First-principles data

formula; space group; case; theory; remark; result
MnFeGa; P6_3/mmc; double counting: fixed, kelvin: 600; r²SCAN+DMFT at 600 K with a fixed double counting, paramagnetic; -; "paramagnet's gap by DMFT 0.0 eV; paramagnet's largest lasting local moment along one axis by DMFT 3.14 μB; largest instantaneous local moment along one axis by DMFT 3.40 μB"
Ca2RhZn6(0001) surface; R-3m; -; r2SCAN; -; surface energy 0.9 J/m²
Na2Zn11Mo12O48; P1; -; r²SCAN+U; -; formation energy -1.9 eV per atom
Sc5SiSe5; C2/m; -; r2SCAN; -; "shear modulus 50 GPa; Young's modulus 123 GPa"
Ti4N3; C2/m; neutral N-site vacancy (V_N); r2SCAN; -; change of the net moment by a vacancy 0.00 μB
Fe5Ni4; I4/mmm; -; r2SCAN; -; "density 8.37 g/cm³; energy above competing phases 43 meV/atom; cohesive energy 4.71 eV/atom; states at Fermi level 0.43 per eV per atom"
ZrH2As2O6(0001) surface; P-3m1; -; r²SCAN+D4; -; ionization energy 6.4 eV
Sc4GeS2(01-18) surface; R-3m; -; r2SCAN; -; surface energy 0.7 J/m²
SmCuCd; P-62m; -; r2SCAN; -; volume 22 Å³ per atom
CeFeB4; Pbam; (211) surface; r2SCAN; on (211), N next to Ce, H to B and Ce; "barrier to splitting adsorbed NH3 in r2SCAN 0.61 eV; energy of NH3's fragments side by side in r2SCAN -1.54 eV; transition-state energy for splitting NH3 in r2SCAN -0.244 eV"
stannite CuZn2GaSe4; I-42m; -; HSE06; -; "complexity factor of the holes in HSE06 1.1; hole mass in HSE06, in the lightest direction 0.57 mₑ; hole mass in HSE06, in the heaviest direction 0.72 mₑ; least vertical distance from the holes' band to the next, near its edge, in HSE06 0.01 eV; assured complexity factor of the holes in HSE06 1.1; assured density-of-states mass of the holes in HSE06 0.69 mₑ"
Mn2TiS6; P-3m1; -; r²SCAN+rVV10; -; volume 19 Å³ per atom
Li3Bi3Si2O10; Pc; (011) surface; r2SCAN; -; surface energy 0.6 J/m²
ZrNb5C4; C2/m; (001) surface; r2SCAN; -; work function 3.2 eV
SrScF5; C2/c; -; r2SCAN; -; formation energy -4.3 eV per atom
hafnium pentatelluride; Cmcm; scheme: MBD-FI, parts: layers; HSE06+TS (on r²SCAN+rVV10's structures); -; exfoliation energy in HSE06+TS 18.3 meV/Å²
Co2TaGa(110) surface; Fm-3m; -; r²SCAN+rVV10; -; work function 4.7 eV
Mg6Ag3Cd; P2_1/m; neutral Mg-site vacancy (V_Mg), Mg-rich limit; r2SCAN; -; formation energy 0.2 eV
Lu2Mo4O15; P2_1/c; S at an interstitial site (S_i); r²SCAN, against HSE06's band edges; -; "defect's donor level, below the conduction-band bottom 2.45 eV; defect's acceptor level, above the valence-band top 3.80 eV; defect's deepest level, from the nearer band edge 2.32 eV"
Sn5O2(PO4)2; P-1; -; the study of doping limits (r²SCAN, against HSE06's band edges); -; n-type doping limit below the conduction-band bottom 0.76 eV
Ba6Zn2O; P2_1/c; pH: 7; a Pourbaix diagram (r²SCAN+rVV10, with tabulated energies of ions and oxides); -; "driving force to decompose in water at pH 7 and 1.23 V 5.33 eV per atom; share of its atoms other than O and H that dissolve or leave as gas at pH 7 and 1.23 V 100 %; volume of the solids with oxygen that it turns into at pH 7 and 1.23 V, over its own 0.0"
Mn5SiB2(001) surface; I4/mcm; -; r2SCAN; -; adsorption energy of O by r2SCAN -1.144 eV
LiMgPdSb; F-43m; -; r²SCAN+rVV10; -; "density 6.34 g/cm³; energy above competing phases 83 meV/atom; cohesive energy 3.27 eV/atom; states at Fermi level 0.09 per eV per atom"
MgHf15Si16; Cm; -; r2SCAN; -; bulk modulus 152 GPa